First-principles data

Compound, Symmetry, Functional, Remark, Polycrystalline shear modulus G [GPa], Young's modulus of a randomly oriented polycrystal [GPa], Orientation-averaged Poisson's ratio, C11 [GPa], C12 [GPa], C13 [GPa], expt.
cubic SrGeO3, Pm-3m, vdW-DF3-opt2, -, 127, 306, 0.207, 307, 108, 108, -
half-Heusler ZrCoSb, -, optB86b-vdW, -, 80.6, 204, 0.262, 279, 74.4, 74.4, Young's modulus = 201 GPa
inyoite (CaB3O3(OH)5·4H2O), -, AM05, it relaxed far from the starting structure, 19.6, 48.5, 0.234, 67.7, 15.7, 16.2, -
RhSb3, Im-3, optB88-vdW, -, 51.4, 129, 0.254, 172, 45.5, 45.5, -